First-principles data

r²SCAN run on BaPbAlTaO6 in F-43m finished: bulk modulus B0 = 185 GPa
r²SCAN run on Pt2Mo-type VNi2(0 0 1) surface, 15.0 Å film finished: WF = 4.95 eV
GGA-PBEsol run on ordered Sn0.2Si0.4Ge0.4 in Cm finished: volume = 23.6 Å³/atom
PET-OMat-S+D3(BJ) (machine-learned potential) run on ordered GaTe0.5Se0.5 in P3m1, sheet, 4 layers finished: energy of cleavage = 0.31 J/m2
GGA-PBE run on ordered Sc0.25Ga0.5Al0.25N in P3m1, Sn-on-Al substitution, 1 in 4 (remark: doubtful) finished: net magnetic moment of the simulation cell (spin only) = 0.438 Bohr magnetons, largest local magnetic moment (spin contribution) = 0.038 Bohr magnetons
PBE+D3(BJ) run on indium sulfide InS in C2/m, sheet, 1 layer finished: conduction band minimum below the vacuum level = 3.72 eV
GGA-PBEsol run on Cd3SeTe2(1 0 0) surface in I-4m2, 6.7 Å film finished: surface energy σ = 0.31 J/m2
GGA-PBEsol run on SnSi4 in Cm, Al substituting for Sn (site 2 of 2), 1 in 6 (remark: doubtful) finished: net magnetic moment of the simulation cell (spin only) = 0.154 Bohr magnetons, largest local magnetic moment (spin contribution) = 0.012 Bohr magnetons
HSE06@PBE run on 2H-SiC(10-10) surface in P63mc, 10.7 Å film, hydrogen-capped finished: theoretical smallest valence-to-conduction band gap at the same k-point = 4.068 eV; vs experimental value: bulk SiC (cubic, F-43m): smallest direct gap = 6.0 eV (300 K)
PW91 run on ordered In0.5Ga0.5Te(11-20) surface in R-3m, 4.2 Å film finished: theoretical smallest valence-to-conduction band gap at the same k-point = 0.609 eV
PW91 run on Cu3AgBr4 in P-43m finished: mh* (harmonic average over directions) = 0.453 mₑ
GGA-PBEsol run on ilmenite CdSnO3 in R-3 finished: volume = 12.9 Å³/atom
RPBE run on ordered Si0.5Ge0.5(11-20) surface in P3m1, 7.9 Å film, hydrogen-capped finished: theoretical band gap = 1.39 eV; vs experimental value: Si0.5Ge0.5 (alloy, amorphous): optical gap = 1.45 eV (film, hydrogenated a-Si,Ge:H, about 50 at.% Ge, glow discharge, Tauc plot)
revPBE run on ordered Si0.5Ge0.375Sn0.125 in P3m1, B-on-Si substitution (next to 4 Si), 1 in 16 (remark: doubtful: it includes the strain energy of another functional's geometry) finished: energy of substitution = 0.90 eV
GGA-PBEsol run on iridium niobium vanadium oxide Ir2NbVO8 in Pmmm, F-on-O substitution (next to 1 Ir and 2 Nb), 1 in 16 finished: energy of substitution = 0.33 eV
GGA-PBEsol run on ordered Ga0.2Al0.8N in Imm2, C-on-N substitution (next to 2 Al and 2 Ga), 10% C finished: unit-cell edge length a = 3.087 angstrom, lattice parameter b = 15.66 angstrom, lattice constant c = 4.472 angstrom, average distance from the impurity site to the 4 nearest atoms = 1.967 angstrom, volume change per atom = 1.482 %
GGA-PBE run on intermetallic Ni3Fe(1 0 0) surface in I4/mmm, 3.5 Å film finished: magnetization M = 1.27 μB/atom
GGA-PBE run on Ga3PBi2(1 0 0) surface in Imm2, 8.5 Å film finished: E_vac − E_VBM = 4.41 eV
GGA-PBEsol run on intermetallic MnFe2Ni9 in P4/mmm finished: density of states within about 0.4 eV of the Fermi energy = 0.845 states/eV per atom, spin polarization around the Fermi energy = -34.01 %, largest local magnetic moment (spin contribution) = 3.219 Bohr magnetons
r²SCAN run on theta-Al2Cu in I4/mcm finished: density of states within about 0.4 eV of the Fermi energy = 0.325 states/eV per atom
PET-OMAD-S+D3(BJ) (machine-learned potential) run on ordered Mg0.5Zn0.5Te(11-20) surface in P3m1, 4.5 Å film finished: surface energy σ = 0.47 J/m2
rev-vdW-DF2 run on CdI2-type FeBr2 finished: volume = 24.2 Å³/atom; vs experimental value: volume = 25.63 Å³/atom (293 K, diffraction)
HSEsol run on ordered Mg0.375Zn0.625Te in Pmm2, Ag-on-Zn substitution (site 3 of 3), 1 in 10 finished: theoretical widest gap in the density of states around EF = 1.730 eV, theoretical occupied-unoccupied gap = 0.000 eV
r²SCAN run on TaWC2 in Pmm2, neutral Ta vacancy, 32-atom cell, from the pure elements finished: formation energy = 5.00 eV
optB86b-vdW run on vanadium antimonide V3Sb2 in R-3m finished: density of states within about 0.4 eV of the Fermi energy = 0.810 states/eV per atom
GGA-PBE run on Zr2CN in P-3m1, neutral C vacancy (site 1 of 2), 36-atom cell finished: average nearest-neighbor outward relaxation at the defect site = 0.107 angstrom, largest displacement magnitude among host-lattice atoms = 0.127 angstrom
rigid-ion Morse (force field) run on rutile SnO2 in P42/mnm, (001) surface, 9.6 Å film finished: surface energy σ = 2.50 J/m2
LDA run on ordered MgI1.25Br0.75 in Cm finished: electron band mass = 0.24 mₑ
r²SCAN run on titanium tantalum silicide TiTaSi4 in Amm2, (0 1 0) surface plane, 3.5 Å film finished: surface energy σ = 2.11 J/m2
LDA run on hafnium molybdenum nitride HfMoN2 in P-6m2, (11-20) surface plane, 7.3 Å film (remark: doubtful: it includes the strain energy of another functional's geometry) finished: surface energy σ = 1.74 J/m2
GGA-PBE run on WGeSi in I4mm finished: volume = 14.6 Å³/atom
PET-MAD-S 1.6 (machine-learned potential) run on In4AsN2Sb in Pmm2 finished: volume = 22.5 Å³/atom